* antiperovskite Yb3SnO (space group Pm-3m): r²SCAN (remark: doubtful) lattice parameter a 4.758 Å; vs measured: a = 4.837 Å (diffraction)
* rhombohedral Mg$_9$LaY$_2$ (space group R$\bar{3}$m, #166), K at the La position, 1 of 4 replaced: r²SCAN lattice parameter a 6.092 Å, c 29.63 Å, average distance from the dopant site to its 20 nearest neighbors 3.898 Å, relative change in mean atomic volume 1.108 %
* Cu3NbS2Te2 (space group Cmm2), Cl substituting for Te, 1 in 8: r²SCAN lattice parameter a 7.921 Å, b-axis lattice constant 8.318 Å, c 5.703 Å, average distance from the dopant site to its 4 nearest neighbors 2.823 Å, relative change in mean atomic volume 0.021 %
* hexagonal V$_2$NAs (space group P6$_3$/mmc, #194), Nb at the vanadium position, 1 of 16 replaced: r²SCAN lattice parameter a 3.098 Å, c 11.35 Å, average distance from the dopant site to its 3 nearest neighbors 2.152 Å, relative change in mean atomic volume 1.506 %
* Sc8Si3Te4Se (space group R-3m), Bi substituting for Sc (next to 3 Si and 3 Te), 1 in 16: r²SCAN lattice parameter a 8.031 Å, c 20.18 Å, average distance from the dopant site to its 6 nearest neighbors 3.028 Å, relative change in mean atomic volume 1.891 %
* trigonal TaNbMoP$_3$ (space group P3m1, #156), Hf at the Ta position, 1 of 4 replaced: r²SCAN lattice parameter a 3.304 Å, c 9.856 Å, average distance from the dopant site to its 6 nearest neighbors 2.576 Å, relative change in mean atomic volume 0.978 %
* rhombohedral silver indium selenide (space group R$\bar{3}$m, #166), Te at the Se position, 1 of 26 replaced: GGA-PBEsol lattice parameter a 3.949 Å, c 19.42 Å, average distance from the dopant site to its 6 nearest neighbors 2.898 Å, relative change in mean atomic volume 0.835 %
* tetragonal Fe$_6$GaAl (space group P4/mmm, #123), Pb at the Al position, 1 of 4 replaced: r²SCAN lattice parameter a 3.672 Å, c 7.362 Å, average distance from the dopant site to its 12 nearest neighbors 2.680 Å, relative change in mean atomic volume 2.733 %
* rhombohedral zinc metastannate (space group R3m, #160): r2SCAN+D3(BJ) lattice parameter a 3.275 Å, c 19.85 Å, D$_{calc}$ 6.269 g/cm^3, average nearest-neighbor distance 2.021 Å, average layer spacing d$_{avg}$ 6.618 Å
* Ga2SSeTe (space group Cm): HSE lattice parameter a 12.83 Å, b-axis lattice constant 3.938 Å, c 5.820 Å, D$_{calc}$ 4.662 g/cm^3, average nearest-neighbor distance 2.387 Å, angle β between the conventional lattice vectors a and c 113.7 deg
* tetragonal Y$_2$Sc$_2$O (space group P4/mmm, #123): r²SCAN lattice parameter a 5.095 Å, c 4.221 Å
* monoclinic Sb$_6$S$_2$Te$_7$ (space group C2/m, #12): HSE lattice parameter a 21.81 Å, b-axis lattice constant 4.193 Å, c 14.35 Å, D$_{calc}$ 5.695 g/cm^3, average nearest-neighbor distance 2.845 Å, angle β between the conventional lattice vectors a and c 131.4 deg
* Rh3Pt5 (space group I4/mmm): r²SCAN lattice parameter a 5.505 Å, c 7.762 Å
* hexagonal niobium diselenide (space group P6$_3$/mmc, #194), vanadium at the Nb position (site 1 of 2), 1 of 12 replaced: rVV10 lattice parameter a 3.511 Å, c 25.22 Å, average distance from the dopant site to its 6 nearest neighbors 2.566 Å, relative change in mean atomic volume -0.254 %
* tetragonal YCo$_2$Si$_2$ (space group I4/mmm, #139): r²SCAN lattice parameter a 3.854 Å, c 9.720 Å; vs measured: a = 3.888, c = 9.734 Å (powder, X-ray diffraction)
* tetragonal Mg$_3$TiRh$_4$ (space group P4/mmm, #123), Fe at the Rh position, 1 of 16 replaced: r²SCAN lattice parameter a 4.343 Å, c 6.209 Å, average distance from the dopant site to its 14 nearest neighbors 2.849 Å, relative change in mean atomic volume 0.300 %
* monoclinic In$_4$GaAl$_2$N$_7$ (space group Cm, #8): HSE lattice parameter a 14.64 Å, b-axis lattice constant 3.335 Å, c 8.218 Å
* ScSb3S6 (space group P21/m), Cl substituting for S (site 4 of 6), 1 in 24: r2SCAN+D3(BJ) lattice parameter a 11.04 Å, b-axis lattice constant 3.705 Å, mean distance between the dopant and the closest atom 2.809 Å, relative change in mean atomic volume 0.495 %
* Ga2Se2Te (space group I41md), Al substituting for Ga, 25% Al: HSE lattice parameter a 7.342 Å, c 10.87 Å, average distance from the dopant site to its 4 nearest neighbors 2.466 Å, relative change in mean atomic volume -0.315 %
* rhombohedral LaGe$_3$ (space group R$\bar{3}$m, #166): GGA-PBEsol lattice parameter a 6.337 Å, c 21.77 Å; vs measured: a = 6.376, c = 22.272 Å (powder X-ray diffraction)
* MgPt2In (space group P4/mmm), Hg substituting for In, 1 in 8: r²SCAN lattice parameter a 4.175 Å, c 3.787 Å, average distance from the dopant site to its 12 nearest neighbors 2.870 Å, relative change in mean atomic volume -0.022 %
* tetragonal Ti$_4$CoCu$_3$ (space group P4mm, #99), Cd at the Cu position (next to 2 Co, 6 Cu and 6 Ti), 1 of 12 replaced: r²SCAN lattice parameter a 4.328 Å, c 6.019 Å, average distance from the dopant site to its 14 nearest neighbors 2.838 Å, relative change in mean atomic volume 1.861 %
* MgPd5Al4 (space group P4/mmm): r²SCAN lattice parameter a 3.049 Å, c 15.65 Å, D$_{calc}$ 7.585 g/cm^3, average nearest-neighbor distance 2.632 Å, shortest interatomic contact 2.587 Å
* tetragonal Pt$_2$CuAl (space group P4/mmm, #123): r²SCAN lattice parameter a 3.967 Å, c 3.495 Å
* URhGa (space group P-62m): GGA-PBEsol lattice parameter a 6.731 Å, c 4.073 Å; vs measured: a = 7.002 Å (Fe2P type)
* cubic UAuCu$_4$ (space group F$\bar{4}$3m, #216), Zn at the Cu position, with 6.25% zinc: GGA-PBEsol (remark: not the ground state) lattice parameter a 7.041 Å, average distance from the dopant site to its 6 nearest neighbors 2.493 Å, relative change in mean atomic volume 0.904 %
* Ir3Te8 (space group R-3), I substituting for Te (4-fold site), 1 in 32: r²SCAN lattice parameter a 9.271 Å, c 11.16 Å, average distance from the dopant site to its 4 nearest neighbors 2.943 Å, relative change in mean atomic volume 0.782 %
* rhombohedral sodium hexafluorogallate (space group R$\bar{3}$, #148), Zn at the Ga position, 1 of 4 replaced: r²SCAN lattice parameter a 5.636 Å, c 13.65 Å, average distance from the dopant site to its 6 nearest neighbors 1.933 Å, relative change in mean atomic volume 0.381 %
* 6R-TaS2 (space group R3m), Nb substituting for Ta (site 2 of 2), 1 in 8: rVV10 lattice parameter a 3.385 Å, c 35.92 Å, average distance from the dopant site to its 6 nearest neighbors 2.510 Å, relative change in mean atomic volume -0.071 %
* orthorhombic Mg$_2$Cd$_4$SeTe$_5$ (space group Pmm2, #25): r²SCAN lattice parameter a 4.574 Å, b-axis lattice constant 4.575 Å, c 19.28 Å
* orthorhombic cadmium diarsenide (space group Pna2$_1$, #33): r²SCAN lattice parameter a 10.37 Å, b-axis lattice constant 5.702 Å, c 5.577 Å, D$_{calc}$ 5.284 g/cm^3, average nearest-neighbor distance 2.483 Å, shortest interatomic contact 2.403 Å; vs measured: CdAs2 (tetragonal, I4122): density 5.64 g/cm³
* Nb$_2$AlC MAX phase, Ni at the Al position, 1 of 8 replaced: r²SCAN lattice parameter a 3.106 Å, c 13.86 Å, average distance from the dopant site to its 12 nearest neighbors 2.970 Å, relative change in mean atomic volume -0.420 %